First-principles data

As measured, unstrained ZnSe (F-43m) has a volume of 22.55 Å³/atom (diffraction).
Q: What does SevenNet-0 (machine-learned potential) give for zincblende ZnSe (F$\bar{4}$3m, no. 216) (+2% (111) biaxial strain)?
A: The average volume per atom is 24.3 Å³ per atom.